DFT results

Ca2Cu2Si (calcium copper silicide) in C2/c; DFT (r2SCAN); enthalpy of formation -0.33 eV per atom
scheelite-type ScVO4, (101) surface; DFT (r2SCAN); surface energy σ 0.93 J m⁻²
Pm2O3 (promethium oxide) in Ia-3; hybrid DFT (HSE06) (remark: 4f levels left out); calculated VBM–CBM gap 5.19 eV
V2S3 (vanadium sulfide) in P21/m; DFT (r2SCAN); max. atomic moment 1.62 μB; saturation magnetization 0.00 T; ferromagnetic stabilization energy relative to the lowest competing magnetic order -26 meV per magnetic atom
intermetallic Hf2Ta2Al3 in P6/mmm; DFT (r2SCAN); elastic shear modulus 103 GPa; Young's modulus (Y) 252 GPa
intermetallic Fe2Pt in I41/amd, (118) surface; DFT (r2SCAN); surface energy σ 2.03 J m⁻²
ThPtP (thorium platinum phosphide) in P-6m2; DFT (r2SCAN); total magnetic moment per atom 0.00 μ_B/atom
Sr4PbO6 (strontium lead oxide) in R-3c; DFT (r2SCAN); D_calc 6.15 g/cm3; decomposition energy (negative if stable) 36 meV per atom; atomization energy per atom 4.95 eV per atom
CaLaCrTiO6 in Pc, (010) surface; r2SCAN+U; surface energy σ 1.41 J m⁻²
La2Zr2O7 (lanthanum zirconium oxide) in Fd-3m; DFT (r2SCAN); elastic shear modulus 89 GPa; Young's modulus (Y) 228 GPa [expt.: shear modulus = 94.2 GPa (pyrochlore, ceramic, 298 K, fully dense value, ultrasonic pulse-echo), Young's modulus = 236.2 GPa (polycrystal, 95.5% dense, pulse-echo)]
Zn2VO4 in Imma; DFT (r2SCAN); max. atomic moment 0.77 μB; saturation magnetization 0.00 T; ferromagnetic stabilization energy relative to the lowest competing magnetic order -16 meV per magnetic atom
intermetallic Sc3Ag4Al4 in Immm, (100) surface; DFT (r2SCAN); surface energy σ 1.32 J m⁻²
OsBr2F2 in Cmmm; hybrid DFT (HSE06); calculated E_g^dir 2.46 eV
TiReSi (titanium rhenium silicide) in P-62m, (11-21) surface; DFT (r2SCAN); surface energy σ 2.69 J m⁻²
Co2SiO4 in Imma, (010) surface; DFT (r2SCAN); surface energy σ 1.29 J m⁻²
intermetallic CaMgPd in Pnma; r2SCAN+rVV10; compression modulus 56 GPa
MgZnO2 in P3m1; DFT (r2SCAN); enthalpy of formation -2.25 eV per atom
rhombohedral CuFeO2; r2SCAN+U; elastic shear modulus 50 GPa; Young's modulus (Y) 135 GPa
Bi2MnScO6 (bismuth manganese scandium oxide) in C2/c; hybrid DFT (HSE06); volume 13.1 Å³ per atom
RbZnSn3 in Cmcm; DFT (r2SCAN); enthalpy of formation -0.15 eV per atom
Zn5Se4S in I-4; DFT (r2SCAN); D_calc 5.08 g/cm3; decomposition energy (negative if stable) 4 meV per atom; atomization energy per atom 2.91 eV per atom
SrCu3Mn4O12 (strontium copper manganese oxide) in Im-3, transition: Curie; r2SCAN+U fit to orders, Monte Carlo; T_C from J_ij fitted to energies of spin configurations 160 K
Be2TeSe in I-42d; DFT (r2SCAN); enthalpy of formation -0.67 eV per atom
NaAg4F5 (sodium silver fluoride) in I4/m; an optimally tuned hybrid (PBE-based, with a spin-orbit correction); calculated difference between the minimum direct gap and the fundamental gap with the optimally tuned hybrid functional 0.05 eV